According to HSE06@PBE, a 2D sheet of InS in #194 (thickness of 3 layers) has a computed E<sub>g</sub> of 2.0 eV. Experimentally, bulk InS (orthorhombic, Pnnm) has a band gap of 1.9 eV.
At the PBEsol level, B<sub>3</sub>BiAsSb in #156 shows a volume per atom of 17 Å^3/atom.
According to PBEsol, the (010) surface of TiGeO4 in Cmmm (13.0 Å film) has a computed lowest direct bandgap of 1.212 eV.
At the LDA level, the (010) surface of HfWO4 in Cmmm (10.5 Å film) shows a DOS near E<sub>F</sub> (about ±0.2 eV) of 0.689 states/eV per atom.
At the PBE+D3(BJ) level, a 2D sheet of Sn<sub>3</sub>MgO<sub>4</sub> in #107 (layer count 1) shows a ΔH<sub>f</sub> of -1.5 eV per atom.
At the LDA level, CdMgSSe in R3m shows a computed E<sub>g</sub> of 1.1 eV.
At the optB86b-vdW level, Co<sub>3</sub>B in #62 shows a DOS near E<sub>F</sub> (about ±0.4 eV) of 1.088 states/eV per atom, a spin polarization ratio near the Fermi energy of -53.07 % and a largest local magnetic moment (spin contribution) of 1.146 μ_B. Measurements on it find an ordered moment of 1.116 μB (for Co, saturation magnetization).
At the LAK level, ordered Mg<sub>0.75</sub>Cd<sub>0.25</sub>Cu<sub>2</sub> in #115 shows a DOS near E<sub>F</sub> (about ±0.4 eV) of 0.368 states/eV per atom.